NpZn2 (space group P6/mmm) was studied in r2SCAN, where its average volume per atom equals 18.4 Å³/atom.

CuMnVO₄ (space group Imma) was studied in r2SCAN, where its average volume per atom equals 11.1 Å³/atom. In experiments on CuMnVO4 (Cmcm), the volume is 11.67 Å³/atom (293 K, diffraction).

Gd2CdSe4 (space group Fd-3m) was studied in r2SCAN, where its average volume per atom equals 29.5 Å³/atom.

Within r2SCAN, Ta3Mn2SiC (space group Fd-3m) is found to have an average volume per atom of 13.3 Å³/atom.

ScVF₆ (space group Fm-3m) was studied in r²SCAN+U, where its average volume per atom equals 15.4 Å³/atom.

Within r²SCANh, La₃Ti₂N₅I₂ (space group P4mm) is found to have an average volume per atom of 19.7 Å³/atom.

Ca₇As₃ (space group P6₃mc) was studied in r2SCAN, where its average volume per atom equals 29.7 Å³/atom.

Sc₂CrNbN₄ (space group P6₃/mmc) was studied in r2SCAN, where its average volume per atom equals 10.4 Å³/atom.

Li3BeCd2P3 (space group Cc) was studied in r2SCAN, where its average volume per atom equals 16.7 Å³/atom.

Within r2SCAN, La₂HgBi₄ (space group I-4m2) (without spin polarization) is found to have an average volume per atom of 32.4 Å³/atom.

bismuth orthoborate (space group R3m) was studied in HSE06+D3, where its average volume per atom equals 12.0 Å³/atom. As measured, BiBO3 (P21/c) has a volume of 13.07 Å³/atom (diffraction).

Within r2SCAN, Rb2Bi2(SeO3)3F2 (space group Cm) is found to have an average volume per atom of 16.9 Å³/atom. In the lab, it shows a volume of 16.72 Å³/atom (293 K, diffraction).

Ho₃BiN (space group Pm-3m) was studied in r2SCAN, where its average volume per atom equals 21.8 Å³/atom.

Ag₄MgSnTe₄ (space group P4mm) was studied in HSEsol, where its average volume per atom equals 26.4 Å³/atom.

Cu3(NH3)4Br4 (space group I4/m) was studied in r2SCAN, where its average volume per atom equals 12.8 Å³/atom.

Within r²SCAN+D4, ZnSe·2H₂O (space group Pmn2₁) is found to have an average volume per atom of 12.5 Å³/atom.

FeOCl-type TiOCl (space group Pmmn) was studied in HSE06, where its average volume per atom equals 19.2 Å³/atom. In experiments on it, the volume is 17.14 Å³/atom (diffraction).

Within PBE0, Li2LuScO4 (space group I-4m2) is found to have an average volume per atom of 11.1 Å³/atom.

Within r²SCAN+rVV10, RbPd₂Te₂ (space group I4/mmm) is found to have an average volume per atom of 26.5 Å³/atom.

Within r2SCAN, MoReFeB₂ (space group Cmmm) is found to have an average volume per atom of 10.3 Å³/atom.

Within r2SCAN, Ir₃Se₈ (space group R-3) is found to have an average volume per atom of 19.8 Å³/atom.

Co₃NiBeB₃ (space group P2₁/m) was studied in PBEsol, where its average volume per atom equals 7.8 Å³/atom.

H₃SCl (space group R3m) was studied in r²SCAN+D4, where its average volume per atom equals 13.5 Å³/atom.

CaTaMoO₆ (space group P2₁) was studied in r²SCAN+U, where its average volume per atom equals 12.8 Å³/atom.